* ordered Sr0.5Ca0.5S in R-3m, biaxially strained by +2% in the (10-10) plane: PBEsol on HSE06 bands with spin–orbit coupling μ_n (directional avg., T = 300 K) 54.56 cm² V⁻¹ s⁻¹, average electron mobility in the strained plane at 300 K 54.71 cm² V⁻¹ s⁻¹, μ_n (300 K, normal to strain plane) 54.27 cm² V⁻¹ s⁻¹
* Sc3InN4 in P4/mmm, +1% uniaxial strain along [001]: PBEsol on HSE06 bands with spin–orbit coupling μ_n (directional avg., T = 300 K) 371.2 cm² V⁻¹ s⁻¹, mean electron mobility transverse to the applied stress at 300 K 556.8 cm² V⁻¹ s⁻¹
* B2AsSb in R3m: PBEsol on HSE06 bands with spin–orbit coupling μ_n (directional avg., T = 300 K) 709.3 cm² V⁻¹ s⁻¹, mobility of electrons within the basal plane at T = 300 K 709.5 cm² V⁻¹ s⁻¹, c-axis electron mobility μ_n (300 K) 709.0 cm² V⁻¹ s⁻¹, average electron mobility in the strained plane at 300 K 709.5 cm² V⁻¹ s⁻¹, μ_n (300 K, normal to strain plane) 709.0 cm² V⁻¹ s⁻¹, hole mobility perpendicular to the c axis at 300 K 4672 cm² V⁻¹ s⁻¹
* CaYPS in R3m: PBEsol on HSE06 bands with spin–orbit coupling μ_n (directional avg., T = 300 K) 143.1 cm² V⁻¹ s⁻¹, mobility of electrons within the basal plane at T = 300 K 143.9 cm² V⁻¹ s⁻¹, c-axis electron mobility μ_n (300 K) 141.5 cm² V⁻¹ s⁻¹, hole mobility at 300 K averaged over x, y and z 66.22 cm² V⁻¹ s⁻¹, hole mobility perpendicular to the c axis at 300 K 72.69 cm² V⁻¹ s⁻¹, 300 K hole mobility along the crystallographic c axis 53.28 cm² V⁻¹ s⁻¹
* GeSi7 in P3m1, -0.5% biaxial strain in the (10-10) plane: PBEsol on HSE06 bands with spin–orbit coupling μ_n (directional avg., T = 300 K) 682.0 cm² V⁻¹ s⁻¹, average electron mobility in the strained plane at 300 K 373.3 cm² V⁻¹ s⁻¹, μ_n (300 K, normal to strain plane) 1300 cm² V⁻¹ s⁻¹
* ordered Cd0.5Zn0.5S in P3m1, biaxially strained by -1% in the (0001) plane: PBEsol on HSE06 bands with spin–orbit coupling μ_n (directional avg., T = 300 K) 392.0 cm² V⁻¹ s⁻¹, average electron mobility in the strained plane at 300 K 371.9 cm² V⁻¹ s⁻¹, μ_n (300 K, normal to strain plane) 432.1 cm² V⁻¹ s⁻¹, hole mobility at 300 K averaged over x, y and z 26.98 cm² V⁻¹ s⁻¹, μ_h (strain-plane average, 300 K) 30.60 cm² V⁻¹ s⁻¹, μ_p normal to the strained plane at 300 K 19.75 cm² V⁻¹ s⁻¹
* Al2 As1 B1 P2 in I-4m2, biaxially strained by -2.4% in the (001) plane: PBEsol on HSE06 bands with spin–orbit coupling μ_n (directional avg., T = 300 K) 444.7 cm² V⁻¹ s⁻¹, average electron mobility in the strained plane at 300 K 488.7 cm² V⁻¹ s⁻¹, μ_n (300 K, normal to strain plane) 356.6 cm² V⁻¹ s⁻¹, hole mobility at 300 K averaged over x, y and z 384.7 cm² V⁻¹ s⁻¹, μ_h (strain-plane average, 300 K) 400.8 cm² V⁻¹ s⁻¹, μ_p normal to the strained plane at 300 K 352.3 cm² V⁻¹ s⁻¹
* ordered Mg0.75Zn0.25O in C2/m, biaxially strained by +0.8% in the (010) plane: PBEsol on HSE06 bands with spin–orbit coupling μ_n (directional avg., T = 300 K) 229.5 cm² V⁻¹ s⁻¹, average electron mobility in the strained plane at 300 K 234.9 cm² V⁻¹ s⁻¹, μ_n (300 K, normal to strain plane) 218.8 cm² V⁻¹ s⁻¹
* AlBNP in P3m1: PBEsol on HSE06 bands with spin–orbit coupling μ_n (directional avg., T = 300 K) 369.9 cm² V⁻¹ s⁻¹, mobility of electrons within the basal plane at T = 300 K 307.1 cm² V⁻¹ s⁻¹, c-axis electron mobility μ_n (300 K) 495.8 cm² V⁻¹ s⁻¹, average electron mobility in the strained plane at 300 K 307.1 cm² V⁻¹ s⁻¹, μ_n (300 K, normal to strain plane) 495.8 cm² V⁻¹ s⁻¹, hole mobility at 300 K averaged over x, y and z 192.7 cm² V⁻¹ s⁻¹
* Ge2SeTe in R3m, +1% biaxial strain in the (0001) plane: PBEsol on HSE06 bands with spin–orbit coupling μ_n (directional avg., T = 300 K) 231.4 cm² V⁻¹ s⁻¹, average electron mobility in the strained plane at 300 K 205.1 cm² V⁻¹ s⁻¹, μ_n (300 K, normal to strain plane) 284.2 cm² V⁻¹ s⁻¹, hole mobility at 300 K averaged over x, y and z 150.0 cm² V⁻¹ s⁻¹, μ_h (strain-plane average, 300 K) 179.8 cm² V⁻¹ s⁻¹, μ_p normal to the strained plane at 300 K 90.44 cm² V⁻¹ s⁻¹
* B3 In1 N4 in Cm, biaxially strained by -0.5% in the (001) plane: PBEsol on HSE06 bands with spin–orbit coupling μ_n (directional avg., T = 300 K) 105.9 cm² V⁻¹ s⁻¹, average electron mobility in the strained plane at 300 K 80.60 cm² V⁻¹ s⁻¹, μ_n (300 K, normal to strain plane) 156.5 cm² V⁻¹ s⁻¹, hole mobility at 300 K averaged over x, y and z 12.55 cm² V⁻¹ s⁻¹, μ_h (strain-plane average, 300 K) 17.56 cm² V⁻¹ s⁻¹, μ_p normal to the strained plane at 300 K 2.522 cm² V⁻¹ s⁻¹
* B1 Ga1 P2 in P-4m2, at 2 GPa: PBEsol on HSE06 bands with spin–orbit coupling μ_n (directional avg., T = 300 K) 1419 cm² V⁻¹ s⁻¹, c-axis electron mobility μ_n (300 K) 2119 cm² V⁻¹ s⁻¹, hole mobility perpendicular to the c axis at 300 K 740.9 cm² V⁻¹ s⁻¹
* Al2 Ga1 In1 P4 in P-42m, under uniaxial strain of +2.4% in the [001] direction: PBEsol on HSE06 bands with spin–orbit coupling μ_n (directional avg., T = 300 K) 260.8 cm² V⁻¹ s⁻¹, electron mobility parallel to the applied stress at 300 K 310.7 cm² V⁻¹ s⁻¹, mean electron mobility transverse to the applied stress at 300 K 235.8 cm² V⁻¹ s⁻¹, hole mobility at 300 K averaged over x, y and z 176.6 cm² V⁻¹ s⁻¹, μ_h along the stress axis at 300 K 163.1 cm² V⁻¹ s⁻¹, average μ_h normal to the stress axis at 300 K 183.4 cm² V⁻¹ s⁻¹
* Ge1 K1 P1 in P63mc: PBEsol on HSE06 bands with spin–orbit coupling μ_n (directional avg., T = 300 K) 172.1 cm² V⁻¹ s⁻¹, mobility of electrons within the basal plane at T = 300 K 217.1 cm² V⁻¹ s⁻¹, c-axis electron mobility μ_n (300 K) 81.94 cm² V⁻¹ s⁻¹, hole mobility at 300 K averaged over x, y and z 81.97 cm² V⁻¹ s⁻¹, hole mobility perpendicular to the c axis at 300 K 23.73 cm² V⁻¹ s⁻¹, 300 K hole mobility along the crystallographic c axis 198.4 cm² V⁻¹ s⁻¹
* Ca1 Se1 Sr1 Te1 in R3m: PBEsol on HSE06 bands with spin–orbit coupling μ_n (directional avg., T = 300 K) 63.49 cm² V⁻¹ s⁻¹, mobility of electrons within the basal plane at T = 300 K 63.35 cm² V⁻¹ s⁻¹, c-axis electron mobility μ_n (300 K) 63.75 cm² V⁻¹ s⁻¹, hole mobility at 300 K averaged over x, y and z 47.66 cm² V⁻¹ s⁻¹, hole mobility perpendicular to the c axis at 300 K 57.59 cm² V⁻¹ s⁻¹, 300 K hole mobility along the crystallographic c axis 27.79 cm² V⁻¹ s⁻¹
* ordered CdSe0.5Te0.5 in R3m: PBEsol on HSE06 bands with spin–orbit coupling μ_n (directional avg., T = 300 K) 919.8 cm² V⁻¹ s⁻¹, mobility of electrons within the basal plane at T = 300 K 905.1 cm² V⁻¹ s⁻¹, c-axis electron mobility μ_n (300 K) 949.0 cm² V⁻¹ s⁻¹, electron mobility parallel to the applied stress at 300 K 949.0 cm² V⁻¹ s⁻¹, mean electron mobility transverse to the applied stress at 300 K 905.1 cm² V⁻¹ s⁻¹, hole mobility at 300 K averaged over x, y and z 116.0 cm² V⁻¹ s⁻¹
* P1 Rb1 Zn1 in P63/mmc: PBEsol on HSE06 bands with spin–orbit coupling μ_n (directional avg., T = 300 K) 319.8 cm² V⁻¹ s⁻¹, mobility of electrons within the basal plane at T = 300 K 361.9 cm² V⁻¹ s⁻¹, c-axis electron mobility μ_n (300 K) 235.5 cm² V⁻¹ s⁻¹, hole mobility at 300 K averaged over x, y and z 47.88 cm² V⁻¹ s⁻¹, hole mobility perpendicular to the c axis at 300 K 69.58 cm² V⁻¹ s⁻¹, 300 K hole mobility along the crystallographic c axis 4.475 cm² V⁻¹ s⁻¹
* Al1 H1 K1 Sb1 in R3m: PBEsol on HSE06 bands with spin–orbit coupling μ_n (directional avg., T = 300 K) 51.50 cm² V⁻¹ s⁻¹, mobility of electrons within the basal plane at T = 300 K 70.33 cm² V⁻¹ s⁻¹, c-axis electron mobility μ_n (300 K) 13.85 cm² V⁻¹ s⁻¹, hole mobility at 300 K averaged over x, y and z 85.86 cm² V⁻¹ s⁻¹, hole mobility perpendicular to the c axis at 300 K 128.8 cm² V⁻¹ s⁻¹, 300 K hole mobility along the crystallographic c axis 0.016 cm² V⁻¹ s⁻¹
* Be1 S4 Zn3 in R3m: PBEsol on HSE06 bands with spin–orbit coupling μ_n (directional avg., T = 300 K) 410.1 cm² V⁻¹ s⁻¹, mobility of electrons within the basal plane at T = 300 K 403.6 cm² V⁻¹ s⁻¹, c-axis electron mobility μ_n (300 K) 423.1 cm² V⁻¹ s⁻¹, hole mobility at 300 K averaged over x, y and z 47.55 cm² V⁻¹ s⁻¹, hole mobility perpendicular to the c axis at 300 K 61.27 cm² V⁻¹ s⁻¹, 300 K hole mobility along the crystallographic c axis 20.12 cm² V⁻¹ s⁻¹
* N1 Y1 in P63/mmc, +3% shear deformation between [1-100] and [11-20]: PBEsol on HSE06 bands with spin–orbit coupling μ_n (directional avg., T = 300 K) 158.2 cm² V⁻¹ s⁻¹, hole mobility at 300 K averaged over x, y and z 136.1 cm² V⁻¹ s⁻¹; vs observed: N1 Y1 (Fm-3m): electron mobility 10.4 cm²/(V s) (film, 7.7e+19 carriers per cm³, 298 K, Hall mobility)
* ordered AlAs0.5Sb0.5 in P3m1: PBEsol on HSE06 bands with spin–orbit coupling μ_n (directional avg., T = 300 K) 3083 cm² V⁻¹ s⁻¹, mobility of electrons within the basal plane at T = 300 K 3282 cm² V⁻¹ s⁻¹, c-axis electron mobility μ_n (300 K) 2687 cm² V⁻¹ s⁻¹, hole mobility at 300 K averaged over x, y and z 660.4 cm² V⁻¹ s⁻¹, hole mobility perpendicular to the c axis at 300 K 903.9 cm² V⁻¹ s⁻¹, 300 K hole mobility along the crystallographic c axis 173.2 cm² V⁻¹ s⁻¹
* γ-InSe in R3m, -0.8% uniaxial strain along [11-20]: PBEsol on HSE06 bands with spin–orbit coupling μ_n (directional avg., T = 300 K) 1017 cm² V⁻¹ s⁻¹, electron mobility parallel to the applied stress at 300 K 848.5 cm² V⁻¹ s⁻¹, mean electron mobility transverse to the applied stress at 300 K 1101 cm² V⁻¹ s⁻¹, hole mobility at 300 K averaged over x, y and z 118.8 cm² V⁻¹ s⁻¹, μ_h along the stress axis at 300 K 36.32 cm² V⁻¹ s⁻¹, average μ_h normal to the stress axis at 300 K 160.1 cm² V⁻¹ s⁻¹; vs observed: InSe (R3m): electron mobility 1390 cm²/(V s) (3.2e+14 carriers per cm³, in the basal plane, 295 K, Hall mobility, Hall effect); unstrained InSe (phase not stated): hole mobility 5 cm²/(V s)
* ordered Cd0.5Zn0.5Se in P-4m2, biaxially strained by +1% in the (001) plane: PBEsol on HSE06 bands with spin–orbit coupling μ_n (directional avg., T = 300 K) 717.1 cm² V⁻¹ s⁻¹, average electron mobility in the strained plane at 300 K 722.4 cm² V⁻¹ s⁻¹, μ_n (300 K, normal to strain plane) 706.5 cm² V⁻¹ s⁻¹, hole mobility at 300 K averaged over x, y and z 52.12 cm² V⁻¹ s⁻¹, μ_h (strain-plane average, 300 K) 55.76 cm² V⁻¹ s⁻¹, μ_p normal to the strained plane at 300 K 44.84 cm² V⁻¹ s⁻¹
* Pt1 Ta1 Tl1 in F-43m: PBEsol on HSE06 bands with spin–orbit coupling μ_n (directional avg., T = 300 K) 125.8 cm² V⁻¹ s⁻¹, hole mobility at 300 K averaged over x, y and z 313.9 cm² V⁻¹ s⁻¹